DFT results

AlAgCsFrCl₆ (F4̄3m, No. 216) was studied in DFT (PBEsol), where its electron effective mass m* equals 0.30 m_0.

Within BEEF-vdW, Si₂CSn (Fmm2, No. 42) (+1.5% equibiaxial strain in (010)) (remark: without LO-TO splitting) is found to have a highest optical phonon frequency at Γ of 656 cm^-1.

Within DFT (r2SCAN), Ru4CoAl5 (P4/mmm) is found to have an atomic volume of 12.9 Å³ per atom.

Within hybrid DFT (HSE06), B₄PAsSb₂ (Pmm2, No. 25) (P = 4 GPa) is found to have a calculated band-gap energy of 0.81 eV.

Within PBE0-1/3, Mg2SiO4 (Fd-3m) (-3.6% biaxial strain in the (001) plane) is found to have a calculated band-gap energy of 9.07 eV. When unstrained Mg2SiO4 (forsterite, Pnma) is measured, the band gap is 8.7 eV (300 K, normal-incidence specular reflectance).

Within hybrid DFT (HSE06), ScBaSiF (P4/nmm, No. 129) (remark: without LO-TO splitting) is found to have a highest optical phonon frequency at Γ of 320 cm^-1.

IrKCs₂H₆ (Fm3̄m, No. 225) was studied in DFT (PBEsol), where its formation energy equals -0.39 eV/atom.

Within DFT-LDA, PbBaTe₂ (R3m, No. 160) is found to have a calculated band-gap energy of 1.24 eV.

NbReSe2Te2 (P3m1) was studied in BEEF-vdW, where its atomic volume equals 25.1 Å³ per atom.

Within DFT (r2SCAN), palmierite-type Ba3Nb2O8 (R-3m) is found to have a lattice parameter along the a axis of 6.062 Å, a c of 21.36 Å, a density ρ of 5.319 g/cm^3, a mean distance to the closest neighbouring atom of 2.030 Å and a longest Ba–neighbour distance in the first coordination sphere of 2.783 Å. In experiments on it, a = 6.048, c = 21.289 Å (diffraction).

Within DFT (r2SCAN), MgCaSi (P6₃mc, No. 186) is found to have a formation energy of -0.42 eV/atom.

In₂Ni₃Se₂ (R3̄m, No. 166) (-1.5% equibiaxial strain in (112̄0)) was studied in r²SCAN+rVV10, where its density of states N(E) averaged over approximately EF ± 0.2 eV equals 0.487 states/eV per atom, its strain-induced change in total energy equals 3.662 meV atom⁻¹ and its average in-plane stress (tensile positive) equals -2.348 GPa.

CuPt-ordered GaP₀.₅As₀.₅ (R3m, No. 160) (-0.5% equibiaxial strain in (0001)) was studied in TPSSh, where its calculated lowest direct band-gap energy E_dir equals 1.804 eV. In experiments on GaP0.5As0.5 (alloy, F-43m), the smallest direct gap is 2.04 eV (polycrystal, 1e+17 carriers per cm³, 300 K, electroreflectance).

TaIrPtAl (R3m) (on the lattice of TaIrCoAl) was studied in DFT (r2SCAN), where its calculated band-gap energy equals 0.00 eV.

Within HISS, Ni₂ZnSi₂ (I4/mmm, No. 139) is found to have a calculated band-gap energy of 0.00 eV.

Within DFT (PBEsol), Nb5Ni (P4/mmm) is found to have an incompressibility of 190 GPa.

Within r²SCAN+SOC, AlZn₂ (C2/m, No. 12) is found to have an atomic volume of 15.0 Å³ per atom.

Within DFT (r2SCAN), NaS (P1̄, No. 2) is found to have a calculated lowest direct band-gap energy E_dir of 2.170 eV.

Within MACE-MPA-0 (machine-learned potential), β-cristobalite SiO₂ (I4̄2d, No. 122) (+4.5% equibiaxial strain in (110)) is found to have a strain-induced change in total energy of 17.08 meV atom⁻¹ and an average in-plane stress (tensile positive) of 3.724 GPa.

CsAgSiC (Ama2) was studied in DFT (r2SCAN), where its density ρ equals 3.138 g/cm^3, its mean distance to the closest neighbouring atom equals 2.237 Å, its lattice parameter along the a axis equals 8.319 Å, its b equals 8.841 Å, its c equals 8.083 Å and its ⟨dNN⟩ for C equals 1.656 Å.

Ta₂ZrTiGe₂ (I4mm, No. 107) was studied in HSE12s, where its calculated band-gap energy equals 0.00 eV.

Cd₃Mg₃Se₂Te₄ (P3m1, No. 156) (-0.5% equibiaxial strain in (0001)) was studied in DFT (PBEsol) (remark: doubtful), where its mean clamped-ion dielectric constant equals 6.780 and its mean long-wavelength refractive index equals 2.604.

Within PET-OMat-S (machine-learned potential), InAuCo (Imma, No. 74) is found to have a formation energy of 0.01 eV/atom.

Cd₂Pb₂SSe₃ (Pm, No. 6) ([001]–[010] shear strain: +1.2%) was studied in DFT (r2SCAN), where its calculated lowest direct band-gap energy E_dir equals 0.869 eV.

rutile SnO₂ (P4₂/mnm, No. 136) was studied in MGGAC, where its calculated band-gap energy equals 2.25 eV. As measured, SnO2 (P42/mnm) has a band gap of 3.6 eV (bulk).

V₂Ba₃O₈ (R3̄m, No. 166) (-1% equibiaxial strain in (0001)) was studied in DFT (r2SCAN), where its wavenumber of the lowest-lying optical phonon at the Brillouin zone centre (negative if imaginary) equals 46.19 cm^-1, its mean clamped-ion dielectric constant equals 3.706, its mean long-wavelength refractive index equals 1.925 and its extraordinary minus ordinary refractive index equals 0.010.

Mg3Zn3S2Se4 (Cm) was studied in WC, where its calculated lowest direct band-gap energy E_dir equals 1.999 eV.

dhcp Pd (P63/mmc) was studied in DFT (PBEsol), where its density of states N(E) averaged over approximately EF ± 0.2 eV equals 2.148 states/eV per atom and its mean Fermi speed equals 2.398 10⁵ m/s.

Within HSE12s, wolframite-type MoNiO₄ (+2% equibiaxial strain in (010)) (remark: not the ground state) is found to have a net magnetization of 0.33 μ_B/atom.

TaCu5 (P4/mmm) was studied in DFT (PBEsol), where its wavenumber of the lowest-lying optical phonon at the Brillouin zone centre (negative if imaginary) equals 91.29 cm^-1, its ab-plane electron-phonon resistivity at 300 K equals 11.24 μΩ cm, its phonon-limited resistivity along the c axis at 300 K equals 21.68 μΩ cm, its electron-phonon mass enhancement parameter λ equals 0.518 and its 300 K electron mean free path equals 7.566 nm.

Within DFT (PBEsol), Ta₂Ti (I4/mmm, No. 139) is found to have an atomic volume of 17.2 Å³ per atom.

Cd₂SiGePAs₃ (P1, No. 1) was studied in r²SCAN+D3(BJ)-ATM, where its direction-averaged hole mass mh (harmonic mean) equals 0.157 m_0.